DFT results

SrMnSb2 (P4/nmm) (-0.75% biaxial strain in the (001) plane) was studied in PBEsol, where its maximum local spin moment equals 3.526 μ_B, its strain-induced change in total energy equals 0.964 meV per atom and its mean in-plane normal stress in the tension-positive convention equals -0.726 GPa. Measurements on unstrained SrMnSb2 (orthorhombic Pnma) find an ordered moment of 3.8 μB (for Mn, neutron diffraction).
Within MS-B86bl, MnPt$_6$In (P4/mmm) is found to have a total magnetic moment per atom of 0.53 μB per atom.
NaInO$_2$ (sodium indate) (R$\bar{3}$m) (ε_[1$\bar{1}$00] = -2.4%, uniaxial) was studied in r2SCAN, where its strain-induced change in total energy equals 4.691 meV per atom and its uniaxial stress (tension positive) equals -4.942 GPa.
Hf5In11 (P4mm) (on the lattice of Ti5In11) was studied in r2SCAN, where its nearest-neighbor distance averaged over all atoms equals 2.996 Å and its Hf-site bond length averaged over the 12 nearest neighbours equals 3.068 Å.
Zn$_3$GaFeO$_6$ (R3m) (cell parameters taken from Zn$_3$InFeO$_6$) was studied in PBEsol, where its nearest-neighbor distance averaged over all atoms equals 1.973 Å and its Ga-site bond length averaged over the 6 nearest neighbours equals 2.111 Å.
Within r2SCAN, wurtzite gallium phosphide (P6$_3$mc) is found to have a cell volume per atom of 20.2 Å^3/atom. When GaP (F-43m) is measured, the volume is 20.24 Å³/atom (diffraction).
LiCd$_2$GaS$_4$ (I$\bar{4}$) was studied in HSE06, where its E$_{form}$ equals -0.94 eV per atom.
Within HSE06, In$_2$Al$_4$N$_3$P$_3$ (Cm) is found to have a computed smallest direct gap of 0.755 eV.